Calculations on InRh₆Ca₄P₆ [Im-3m, no. 229] with DFT-PBEsol yield a cell volume per atom of 16.6 Å3/atom.
With r2SCAN+rVV10, we obtain for Ga₃Y₂Ge₃ [Amm2, no. 38] a cell volume per atom of 20.7 Å3/atom.
With DFT (r2SCAN), we obtain for theta-tantalum nitride a cell volume per atom of 10.8 Å3/atom. As measured, it has a volume of 10.78 Å³/atom (diffraction).
With DFT (r2SCAN), we obtain for SrPbLaF7 [Imm2] a cell volume per atom of 15.0 Å3/atom.
With DFT (r2SCAN), we obtain for BiF₅ (bismuth pentafluoride) [I4/m, no. 87] a cell volume per atom of 15.0 Å3/atom. In the lab, BiF5 (I4/m) shows a volume of 15.26 Å³/atom (diffraction).
Calculations on LaAcIn [P63/mmc] with DFT (r2SCAN) yield a cell volume per atom of 35.1 Å3/atom.
Calculations on Pd₂MgYAs₂ [P6₃/mmc, no. 194] with DFT (r2SCAN) yield a cell volume per atom of 18.2 Å3/atom.
With r2SCAN+rVV10, we obtain for CsI₂ [P4/mmm, no. 123] (no spin) a cell volume per atom of 53.9 Å3/atom.
Calculations on Ca2GeI6 [R-3] with r2SCAN+rVV10 yield a cell volume per atom of 38.7 Å3/atom.
With r2SCAN+rVV10, we obtain for AlLi₃P₂ [P-4m2, no. 115] a cell volume per atom of 15.8 Å3/atom.
Calculations on ZrBr₂ (zirconium dibromide) [C2/m, no. 12] with r2SCAN+rVV10 yield a cell volume per atom of 25.9 Å3/atom.
Calculations on TiHfN₂ [P6₃/mmc, no. 194] with DFT (r2SCAN) yield a cell volume per atom of 10.7 Å3/atom.